fergusonite praseodymium niobate was studied in r2SCAN, where its density equals 6.03 g/cm³ and its energy above competing phases equals -96 meV/atom. Sn₂NiY₃ (space group #62) was studied in r2SCAN, where its volume equals 25.5 Å³/atom. Within r2SCAN, KBiIrO6 (space group Imm2) is found to have a computed band gap of 0.33 eV. GaY₃N (space group #221) was studied in r2SCAN+rVV10, where its elongation of the equilibrium shape equals 1, its flatness of the equilibrium shape equals 1, its share of the equilibrium shape on its main form of face equals 49 %, its mean surface energy of the equilibrium shape equals 1.43 J/m², its formation energy of a 5 nm particle equals -0.923 eV per atom and its sphericity of the equilibrium shape equals 0.94. Within an estimate of Ce³⁺'s light (PBEsol ΔSCF and a learned potential's force constants), GdTa3O9 (space group P21/m) is found to have an estimated Stokes shift of Ce³⁺ of 0.44 eV and an estimated width of each of Ce³⁺'s two emission bands at 300 K of 299 meV. Cd4S7 (space group R3) was studied in r2SCAN, where its density equals 4.50 g/cm³, its energy above competing phases equals 108 meV/atom and its cohesive energy equals 2.75 eV/atom. AlSr₃O₄F (space group #140) was studied in r2SCAN, where its shear modulus equals 61 GPa and its Young's modulus equals 153 GPa. Within r2SCAN, LiMn2Si2Te6 (space group R3) is found to have a volume of 27.5 Å³/atom. Na₂SiB₃ (space group #166) was studied in r2SCAN+rVV10, with faces that a learned potential relaxed and DFT didn't, where its formation energy of a 5 nm particle, from slabs that a learned potential relaxed and DFT didn't equals 0.016 eV per atom. ordered Ta₂SiTe₂.₅S₁.₅ (space group #1) was studied in r2SCAN+rVV10, where its volume equals 23.4 Å³/atom. AgCuPt₂Sr₅Sb₄Cl₂ (space group #10) was studied in r2SCAN+rVV10, where its elongation of the equilibrium shape equals 1.05, its flatness of the equilibrium shape equals 4.26, its share of the equilibrium shape on its main form of face equals 70 %, its mean surface energy of the equilibrium shape equals 0.40 J/m², its formation energy of a 5 nm particle equals -1.192 eV per atom and its sphericity of the equilibrium shape equals 0.64. SnRaO₃ (space group #194) (ion: Cu, by: interstitial, directions: 1) was studied in a search for hops corrected in HSE06 (with a learned potential, which alone relaxed some or all structures), where its migration barrier for interstitial Cu along the easiest path, by HSE06 equals 3.20 eV. GdBaO₃ (space group #167) was studied in r2SCAN, where its formation energy equals -2.94 eV/atom. A (101̄3)-oriented surface of Hf₂SbN (space group #194) was studied in r2SCAN, where its surface energy equals 1.09 J/m2. CaSrSi (space group #62) was studied in r2SCAN+rVV10, where its computed band gap equals 0.66 eV. GdIn13Se21 (space group R3) was studied in HSE06, where its computed band gap equals 1.41 eV.